Simulation summary

Crystal; Symmetry; System; Functional; Remark; Result; expt.
MgIn₂Cl₄; C2/m; -; r²SCAN; doubtful: it includes the strain energy of another functional's geometry; formation enthalpy -1.47 eV per atom; -
CaAuC₂; Amm2; using the CaNiC₂ cell parameters; HSE; -; electronic density of states near the Fermi level (within about 0.2 eV) 0.140 states/eV per atom; -
Al3BN2As2; Cm; -; r²SCAN; -; lowest optical-branch frequency at the BZ center (negative for an imaginary mode) 105.8 cm-1; -
HfZrGeP; R3m; -; HSE; -; "electronic density of states near the Fermi level (within about 0.2 eV) 0.554 states/eV per atom; mean Fermi velocity ⟨v_F⟩ 3.636 10⁵ m/s"; -
Ge₂SiC; P4̄m2; -; TPSS; -; electronic density of states near the Fermi level (within about 0.2 eV) 0.064 states/eV per atom; -
CsRbLi₂S₂; P4mm; -; HSE06+BSE; -; BSE refractive index at 589 nm 2.242; -
Rb₃LaCl₆; R3̄; -; HISS; -; "C33 16.00 GPa; C44 5.92 GPa; ν_VRH 0.327; v_L (polycrystal) 2.804 km s⁻¹; polycrystalline transverse sound velocity 1.422 km s⁻¹; Debye temperature (elastic) 140.5 K"; -
RbNa4AuP2; R-3m; -; GGA-PBEsol; doubtful; static dielectric constant 14.6; -
PbCuAgGeS₃Se; P1; -; r²SCAN; -; lowest optical-branch frequency at the BZ center (negative for an imaginary mode) 14.73 cm-1; -
Cs2GeF2Cl4; I4/mmm; -; SevenNet-l3i5 (machine-learned potential); -; average volume per atom 30.0 Å3/atom; -
Mg₄SSe₂Te; Pmm2; -; HISS; -; calculated band-gap energy 3.02 eV; -
GePtO₄; Cmmm; -; GGA-PBEsol; -; lowest optical-branch frequency at the BZ center (negative for an imaginary mode) -82.28 cm-1; -
Sc₂RuCo; P4/mmm; -; GGA-PBEsol; -; "electronic density of states near the Fermi level (within about 0.2 eV) 0.622 states/eV per atom; mean Fermi velocity ⟨v_F⟩ 4.009 10⁵ m/s; polycrystalline shear modulus in the Voigt-Reuss-Hill approximation 65.39 GPa; Young's modulus (Voigt–Reuss–Hill average) 170.2 GPa; C11 258.8 GPa; C12 86.29 GPa"; -
Cr3Si-type Mo₃Sn; -; (110) in-plane biaxial strain of -1.6%; r²SCAN; without LO-TO splitting; maximum zone-center phonon frequency (no LO-TO splitting) 259 cm-1; -
Cd₂Be₂SSe₃; P3m1; -; r²SCAN; -; formation enthalpy -0.78 eV per atom; -
coesite (SiO₂); -; -; r²SCAN; -; average volume per atom 11.5 Å3/atom; volume 11.45 Å³/atom (diffraction)
NbCr₂C₂N; Amm2; -; MACE-MPA-0 (machine-learned potential); -; average volume per atom 9.3 Å3/atom; -
CaLaTi₄Ir₆; I4/mmm; -; GGA-PBEsol; -; "electronic density of states near the Fermi level (within about 0.4 eV) 0.591 states/eV per atom; polycrystalline shear modulus in the Voigt-Reuss-Hill approximation 73.45 GPa; Young's modulus (Voigt–Reuss–Hill average) 193.1 GPa; frequency of the highest optical mode at Γ in the computed cell 328.3 cm-1; excess enthalpy over a mechanical mixture of P4/mmm CaTi₂Ir₃ and P4/mmm LaTi₂Ir₃ 8.532 meV per atom; ν_VRH 0.315"; -
Ga4As2PSb; I-4; -; r²SCAN; -; electron effective mass m* 0.07 m₀; -
Zn4SeS2Te; Cm; +3.6% uniaxial strain along [100]; MGGAC; -; calculated band-gap energy 1.64 eV; -
VIr2Zn; P4/mmm; -; r2SCAN+D3(BJ); -; formation enthalpy -0.46 eV per atom; -
HfReSi; P6̄2m; -; BLYP; -; electronic density of states near the Fermi level (within about 0.2 eV) 0.266 states/eV per atom; -
CaP₄; P2₁/c; -; PET-OMAD-S (machine-learned potential); without LO-TO splitting; maximum zone-center phonon frequency (no LO-TO splitting) 465 cm-1; -
ordered Sc₀.₅In₀.₅N; P4/nmm; (001) in-plane biaxial strain of -1.5%; PBEsol on HSE06 bands+SOC; -; "μ_n (300 K, normal to strain plane) 0.001 cm² V⁻¹ s⁻¹; p-type carrier mobility at 300 K, perpendicular to the plane of applied strain 0.176 cm² V⁻¹ s⁻¹"; -